Calculated properties

NiSnSb (0001) surface in R-3m, 14.1 Å thin film by PBEsol -> DOS near EF (about ±0.2 eV) 0.576 states/eV per atom
ZrGe (010) surface in Cmcm, 10.1 Å thin film by HSEsol+SOC -> theoretical VBM–CBM gap 0.00 eV; vs measured: bulk ZrGe (Pnma): band gap = 0 eV (metallic, no gap)
Cd₂TaNbO₇ in Cm by WC (remark: doubtful: it includes the strain energy of another functional's geometry) -> formation energy -2.15 eV/atom
CdAs₂ in P4₁2₁2, neutral H in an interstitial position, 24-atom supercell, As-rich conditions by r²SCAN+D3(BJ) (remark: doubtful: it includes the strain energy of another functional's geometry) -> defect formation enthalpy ΔHf 1.31 eV
Mg₄Cd₄S₂AsTe₅ in C2, well-separated dopants by PBEsol (remark: doubtful: the moment doesn't fit the electron count, so bands are partly filled on this k-mesh) -> theoretical largest energy gap near the Fermi level 0.948 eV, theoretical occupied-unoccupied gap 0.000 eV
Sc₆Zr₂Ag (10-10) surface in P-62m, 14.6 Å thin film by PBEsol -> surface energy σ 1.61 J/m²
V₂CS₂ in P-3m1, neutral S on the C site, 35-atom supercell by r²SCAN+D3(BJ) -> DOS near EF (about ±0.4 eV) 0.435 states/eV per atom
PtNi₅ in P4/mmm by LDA -> theoretical VBM–CBM gap 0.00 eV
Cu₃BiO₄ in Pm-3n, O-site Cl, 1 in every 16 substituted by SevenNet-l3i5 (machine-learned potential) -> energy of substitution 1.33 eV
Cu₂NiZnTe₄ in I-42m, Te-site P, 1 in every 16 substituted by LDA -> DOS near EF (about ±0.4 eV) 0.706 states/eV per atom
Cs2PbZn2S4 in C2/m, (010) surface, 6.1 Å film by PBEsol+D3(BJ) -> E_vac − E_CBM 1.12 eV
NbW in P4/nmm by r2SCAN -> DOS near EF (about ±0.2 eV) 0.594 states/eV per atom, Fermi-surface average of vF 7.309 10⁵ m/s
TaPdCu4 in F-43m, Ag substituting for Pd, 1 in 4 by r²SCAN+SOC -> energy of substitution 1.21 eV
pyrite-type FeTe₂ (001) surface, 9.3 Å thin film by LDA -> E_vac − E_CBM 4.63 eV
MgLaSn in P6₃/mmc, Sn-site As, 1 in every 12 substituted by SG4 -> DOS near EF (about ±0.4 eV) 0.371 states/eV per atom
CuHg2AlSe4 in I-4 by PBEsol -> formation energy -0.40 eV/atom
Pb₃SnS₄ in R-3m, neutral Sn self-interstitial, 32-atom simulation cell, with respect to the elemental phases by PBEsol -> defect formation enthalpy ΔHf 2.73 eV
Mg2PdSn2 in I41/amd by r2SCAN -> unit cell dimension a 4.677 Å, c 19.61 Å, mass per unit volume 6.076 g cm⁻³, average nearest-neighbor distance 2.751 Å, minimum distance between any two atoms 2.736 Å
CaScSe₂ (10-10) surface in R-3m, 5.7 Å thin film by r2SCAN -> WF 3.38 eV
zinc blende ZnS, Zn-site Rh, doped with 6.25% rhodium by PBEsol -> M_tot per cell 3 Bohr magnetons, maximum local spin moment 1.474 Bohr magnetons
rock salt InTe, In-site Pt, 1 in every 16 substituted by PBEsol -> DOS near EF (about ±0.4 eV) 0.414 states/eV per atom
Ti₃W₃Al₂ (10-10) surface in R32, 8.2 Å thin film by r²SCAN+SOC (remark: doubtful: it includes the strain energy of another functional's geometry) -> surface energy σ 2.38 J/m²
WH in P-3m1, Ta substituting for W, 1 in 18 by HSE06 -> energy of substitution -0.40 eV
sillimanite (Al₂SiO₅), Al-site Au (4-fold site), 1 in every 8 substituted by DD-r²SCANH -> theoretical largest energy gap near the Fermi level 4.295 eV, theoretical occupied-unoccupied gap 3.541 eV; vs measured: undoped Al2SiO5 (Pnma): band gap = 9.1 eV (single crystal, XPS valence edge plus core-level electron energy loss onset)
TaNiP (100) surface in Pnma, 9.1 Å thin film by HISS -> theoretical VBM–CBM gap 0.00 eV
Mg4In4Sn in I4/mmm by r2SCAN -> average volume per atom 23.5 Å3/atom
BeAg₂SiSe₄ in I-4 by r2SCAN -> average volume per atom 22.3 Å3/atom
WAlO₄ in C2/m, Al-site Co, doped with 25% cobalt by r2SCAN -> unit cell dimension a 9.163 Å, b lattice parameter 5.780 Å, c 4.572 Å, average bond length at the dopant site (6 nearest neighbors) 2.004 Å, ΔV_atom/V_atom 1.887 %
SrCu4Sn2 in I4/mcm, (101) surface, 5.6 Å film by r2SCAN -> WF 3.76 eV
Ge₃Si₆C in Imm2, neutral Si on the Ge site (site 1 of 3), 50-atom supercell by r2SCAN -> DOS near EF (about ±0.4 eV) 0.050 states/eV per atom
Ni₃Cu₇ (010) surface in C2/m, 7.1 Å thin film by PBEsol -> surface energy σ 2.12 J/m²
Ti3Ru in Immm, (010) surface, 4.4 Å film by rMS-RPBEl -> WF 4.06 eV